First-principles data

In experiments on CoC2N2S2 (C2/m) at ambient pressure, the volume is 16.72 Å³/atom (300 K, diffraction).
Task: estimate the rVV10 result for monoclinic CoC2N2S2 (C2/m) (under 1 GPa pressure) (remark: doubtful).
Answer: volume 14.8 Å³/atom

Task: estimate the HSE12s result for Ta5W (C2/m).
Answer: volume 17.7 Å³/atom

Q: What does r²SCAN+SOC give for rhombohedral BaAgZn2 (R3m)?
A: The volume is 25.6 Å³/atom.

Task: estimate the Stillinger-Weber (force field) result for orthorhombic Zn4SSe2Te (Amm2).
Answer: volume 23.6 Å³/atom

Q: What does SCAN+rVV10 give for Ra2LaMoO6 (Fm-3m) (-1.5% biaxial strain in the (001) plane)?
A: The volume is 15.9 Å³/atom.

Task: estimate the PET-MAD-S 1.6+D3(BJ) (machine-learned potential) result for tetragonal CsTaN2 (I-42d).
Answer: volume 20.9 Å³/atom

In the lab, HgTe (F-43m) shows a volume of 33.70 Å³/atom (diffraction).
Q: What does optB88-vdW give for HgTe (F-43m)?
A: The volume is 35.1 Å³/atom.

Q: What does HSE06 hybrid DFT give for tetragonal BaAgZn6 (P4/mmm)?
A: The volume is 21.5 Å³/atom.

Q: What does r2SCAN meta-GGA give for rhombohedral Al4BAs3Sb2 (R3m) (under 0.5 GPa pressure)?
A: The volume is 23.5 Å³/atom.

Q: What does HISS give for AgAl7 (Cmmm)?
A: The volume is 16.4 Å³/atom.

Task: estimate the rVV10 result for Hf3PtSe8 (P-3m1) (-1.6% biaxial strain in the (0001) plane).
Answer: volume 24.5 Å³/atom

Task: estimate the PET-OMat-S (machine-learned potential) result for BaSr2S3 (Immm).
Answer: volume 29.8 Å³/atom

Task: estimate the r2SCAN meta-GGA result for orthorhombic Mg5Ag3 (Cmmm).
Answer: volume 18.8 Å³/atom

When unstrained CoGa (Pm-3m) is measured, the volume is 11.98 Å³/atom (diffraction).
Q: What does r2SCAN meta-GGA give for CsCl-type CoGa (+1% isotropic strain within the (111) plane)?
A: The volume is 11.7 Å³/atom.

Q: What does GFN1-xTB (tight binding) give for monoclinic GaAl5P5As (Cm) (-1% isotropic strain within the (001) plane)?
A: The volume is 21.3 Å³/atom.

Q: What does HSE06 hybrid DFT give for orthorhombic Nb5Pt3 (Cmmm)?
A: The volume is 16.6 Å³/atom.

Task: estimate the HISS result for orthorhombic Nb2CuSi2 (Immm).
Answer: volume 14.3 Å³/atom

Q: What does HISS give for CaCo2SiSb (Fmm2)?
A: The volume is 16.6 Å³/atom.

Q: What does r2SCAN meta-GGA give for ZrTiGe (P-62m)?
A: The volume is 18.1 Å³/atom.

Task: estimate the HSE06 hybrid DFT result for trigonal In4Bi (P-3m1) (+1.6% uniaxial deformation along [1-100]).
Answer: volume 28.2 Å³/atom

Q: What does r²SCAN-L give for LiNbCu4 (F-43m)?
A: The volume is 13.3 Å³/atom.

Q: What does SOGGA give for Zr3NbV4Ge4 (I4mm)?
A: The volume is 15.9 Å³/atom.

Q: What does r2SCAN meta-GGA give for Co3Si (P63/mmc) (-2.4% uniaxial strain along [0001])?
A: The volume is 10.0 Å³/atom.

Task: estimate the GGA-PBEsol result for monoclinic LiHg2TlSe2S2 (C2).
Answer: volume 26.0 Å³/atom

Q: What does r²SCAN+D3(BJ)-ATM+SOC give for orthorhombic Mo6B3C (Amm2) (-1% isotropic strain within the (001) plane)?
A: The volume is 11.1 Å³/atom.

Q: What does r²SCANh give for In2Ga2AlP5 (Imm2)?
A: The volume is 22.2 Å³/atom.

Task: estimate the DFT-LDA result for rhombohedral CdGe2As2 (R-3m).
Answer: volume 20.1 Å³/atom

Task: estimate the HSE06 hybrid DFT result for Zn3SnO (Pm-3m).
Answer: volume 15.9 Å³/atom

Q: What does DFT-LDA give for monoclinic Ag5Sn (C2) (-2% isotropic strain within the (100) plane)?
A: The volume is 16.7 Å³/atom.

Q: What does r2SCAN meta-GGA give for tetragonal Sr2EuAl (P4mm)?
A: The volume is 40.1 Å³/atom.

Q: What does mBEEF give for tetragonal CsRbCaCl2Br2 (I4mm)?
A: The volume is 37.9 Å³/atom.

Q: What does SCAN give for cubic ZrTa2 (Fd-3m)?
A: The volume is 19.7 Å³/atom.